PbCd2S3 [Cmmm] by AM05 -> volume 25 Å³/atom
In2AlSb2As [Imm2] by PET-MAD-S 1.6 (machine-learned potential) -> volume 31 Å³/atom
Mg3Sc [Pm-3m] by CHGNet 0.3.0 (machine-learned potential) -> volume 23 Å³/atom
ordered Hf0.5Zr0.5O2 [Pc], +1% [100] uniaxial strain, lateral dimensions fixed by PBE0@PBE -> calculated smallest direct gap 6.478 eV
1T-TiS2 [P-3m1], +1% biaxial strain parallel to (0001) by rev-vdW-DF2 -> energy relative to the unstrained cell 1.501 meV/atom, mean in-plane stress, positive in tension 1.450 GPa
NbW2Mo3C6 [P3m1], uniaxial [11-20] strain of +4.5% by PBEsol -> density of states within about 0.4 eV of the Fermi level 0.294 states/eV per atom
CdZn5S6 [P3m1] by r²SCAN -> volume 20 Å³/atom
CuInO2 [Pna21] by PBE -> energy relative to the P4mm structure -213.3 meV/atom
LiAgB2Si2 [P-3m1] by PBE (remark: without LO-TO splitting) -> highest zone-center phonon 797 cm-1
ordered ZnS0.25Te0.75 [Pmm2] by PBEsol -> volume 26 Å³/atom
Ba2AlTaO6 [Fm-3m] by HSE06@PBE -> calculated smallest direct gap 5.373 eV
InGa2As3 [Imm2], +4.5% uniaxial strain along [001], other dimensions held by PBE (remark: without LO-TO splitting) -> highest zone-center phonon 230 cm-1
GaP [P63/mmc] by LDA (remark: without LO-TO splitting) -> highest zone-center phonon 468 cm-1 [measured: GaP (zinc blende, F-43m): highest zone-centre phonon 367.3 cm⁻¹ (300 K, Raman scattering)]
In3Ga2Al2P7 [R3m], +1.2% biaxial strain parallel to (10-10) by LDA -> strain normal to the (10-10) plane -0.840 %
InAlS3 [R-3c] by optB86b-vdW -> hole mass (harmonic mean over directions) 0.335 m_e
HfTa3Si4 [Pmmm], at p = 20 GPa by r²SCAN -> density of states within about 0.2 eV of the Fermi level 0.373 states/eV per atom
NaCuH2S2 [Pccm], -0.5% biaxial strain parallel to (010) by PET-OMat-S+D3(BJ) (machine-learned potential) (remark: doubtful: it relaxed to a cell whose proportions differ from the given one's by over 8%) -> volume 15 Å³/atom
ordered W0.5Mo0.5S2 [R3m], +3% [1-100] uniaxial strain, lateral dimensions fixed by PBE+D3(BJ) -> mean distance to the nearest neighbour 2.407 Å, shortest distance from Mo to its first shell of neighbours 2.403 Å, longest distance from Mo to its first shell of neighbours 2.425 Å
2H-WSe2, -1.2% biaxial strain parallel to (0001) by LDA -> energy relative to the unstrained cell 4.509 meV/atom, mean in-plane stress, positive in tension -3.086 GPa
ordered AlP0.8As0.2 [Cm] by GFN1-xTB (tight binding) -> volume 21 Å³/atom
SrHgPCl [Pmm2] by PBE -> electron effective mass 0.30 m_e
SiGe7 [Cm], at 1 GPa by PBE+rVV10L -> calculated band gap 0.0 eV
Zr3Se2S4 [P-1] by LDA -> calculated smallest direct gap 1.078 eV
SrCaCu2O4 [I4/mmm], -0.5% biaxial strain parallel to (001) by PBE (remark: doubtful) -> mean in-plane stress, positive in tension -1.933 GPa